First-principles data

When Pd3AuPb2Bi2 [Cm] is calculated with DFT (r2SCAN), the V/N is 22 Å³/atom.
We ran hybrid DFT (HSE06) on half-Heusler SnAuSc [F-43m, #216] and found that its V/N is 22 Å³/atom. Experimentally, it has a volume of 22.04 Å³/atom (diffraction).
We ran DFT (r2SCAN) on cubic lead tin oxide (Pb6SnO8) [F-43m, #216] and found that its V/N is 23 Å³/atom.
We ran DFT (r2SCAN) on tetragonal lead titanium technetium oxide (Pb16Ti15TcO48) [I4mm, #107] and found that its V/N is 13 Å³/atom.
We ran DFT (r2SCAN) on BaPdGe2 [Cmcm] and found that its V/N is 24 Å³/atom.
We ran r2SCAN+rVV10 on La2UTe4 [I-42d] and found that its V/N is 31 Å³/atom.
When famatinite Cu3SbS4 [I-42m] is calculated with r2SCAN+rVV10, the V/N is 19 Å³/atom. In the lab, it shows a volume of 19.49 Å³/atom (diffraction).
We ran r2SCAN+rVV10 on rhombohedral Rb2SnO6H6 [R-3, #148] and found that its V/N is 11 Å³/atom.
When trigonal BiSiTe3 [P-31m, #162] is calculated with HSE06+D3, the V/N is 31 Å³/atom.
When monoclinic intermetallic Pr2Cu2Cd [C2/m, #12] is calculated with DFT (r2SCAN), the V/N is 23 Å³/atom.
When monoclinic TaTi5C5O [C2/m, #12] is calculated with DFT (r2SCAN), the V/N is 10 Å³/atom.
When orthorhombic Cd2SiO4 [Pnma, #62] is calculated with DFT (r2SCAN), the V/N is 16 Å³/atom.